First-principles data

| crystal | symmetry | system | method | result | lab value |
|---|---|---|---|---|---|
| Sr3SiO | Pnma, no. 62 | - | HSE | calculated VBM–CBM gap 0.77 eV | optical gap = 0.84 eV (from a Tauc plot for a direct gap, at room temperature, by diffuse reflectance, on a pressed powder) |
| NbMo2O6 | P4_2/mnm, no. 136 | - | r2SCAN+rVV10 | net magnetization 0.00 μB per atom | - |
| LuY2CuO6 | Cmme, no. 67 | neutral O-site vacancy (V(O)) | r²SCAN | total magnetic moment change ΔM upon vacancy formation 2 μ_B | - |
| Na2MnPt9Si5 | C2, no. 5 | - | r²SCAN | formation energy per atom -0.67 eV/atom | - |
| Li3Bi3Te2O12 | Ia-3d, no. 230 | - | GGA-PBEsol | net magnetization 0.00 μB per atom | - |
| Bi3TaO7 | C222_1, no. 20 | - | HSE | mean atomic volume 14.8 Å³ per atom | - |
| α-MoO3 | Pnma, no. 62 | - | r2SCAN+rVV10 | incompressibility 85 GPa | - |
| Ga4(OH)8Cl3F | P1, no. 1 | - | r²SCAN | G-modulus 20 GPa; Young modulus 53 GPa | - |
| CsBa4O4 | I4/m, no. 87 | - | r²SCAN | mean atomic volume 25.5 Å³ per atom | - |
| Ta8AsS | P4mm | - | r²SCAN | mass per unit volume 14.53 g cm⁻³; decomposition energy ΔEd (compound minus competing phases) 55 meV per atom; atomisation energy per atom 7.28 eV/atom; density of states at the Fermi level 0.75 per eV per atom | - |
| schafarzikite-type CoAs2O4 | - | - | r2SCAN+U, quasi-harmonic to first order | orientation-averaged CLTE at room temperature calculated with r²SCAN+U 9.9 10⁻⁶/K; mean linear thermal expansion coefficient from 300 to 1000 K calculated with r2SCAN+U 11.5 10⁻⁶/K; mean Grüneisen coefficient at room temperature using Hubbard-corrected r2SCAN 0.82; thermal pressure coefficient (∂P/∂T)_V at room temperature (r2SCAN+U) 1.86 MPa/K | - |
| Ba5Ta2O9I2 | P6_3/mmc, no. 194 | - | HSE | calculated VBM–CBM gap 5.29 eV | - |
| Cu2VO4 | I4_1/amd, no. 141 | - | r2SCAN+U | mean atomic volume 11.2 Å³ per atom | - |
| Mn5Ga2B2 | Cmce | (100) surface | RPBE | DFT-RPBE adsorption energy E_ads of N -0.28 eV | - |
| Re2B3 | P6_3/mmc, no. 194 | - | r²SCAN | mass per unit volume 13.90 g cm⁻³; decomposition energy ΔEd (compound minus competing phases) 14 meV per atom; atomisation energy per atom 7.14 eV/atom; density of states at the Fermi level 0.31 per eV per atom | - |
| Ca3Ag8BeV16O48 | P1, no. 1 | - | r2SCANh | calculated VBM–CBM gap 2.67 eV | - |